Calculated properties

rutile SnO<sub>2</sub> (P4<sub>2</sub>/mnm, No. 136), ε<sub>biax</sub> = +0.75% in the (110) plane | PET-MAD-S 1.6+D3(BJ) (machine-learned potential) (remark: without LO-TO splitting) | top zone-centre optical mode 755 1/cm; vs experimental value: unstrained SnO2 (rutile, P42/mnm): highest zone-centre phonon = 782 cm⁻¹ (single crystal, B2g)
PbSnO2 (R3m), -1.5% biaxial strain in the (0001) plane | PBE | mean atomic volume 19 Å3/atom
hexagonal Y<sub>2</sub>O<sub>3</sub> (P-3m1, No. 164) | PBE (remark: without LO-TO splitting) | top zone-centre optical mode 485 1/cm; vs experimental value: Y2O3 (Ia-3): highest zone-centre phonon = 592 cm⁻¹ (powder, Raman)
ordered Sn<sub>0.3</sub>Si<sub>0.7</sub> (R3m, No. 160), ε<sub>biax</sub> = -3% in the (0001) plane | PW91 (remark: doubtful) | density of electronic states g(E) within roughly 0.2 eV on either side of the Fermi level 0.107 states/eV per atom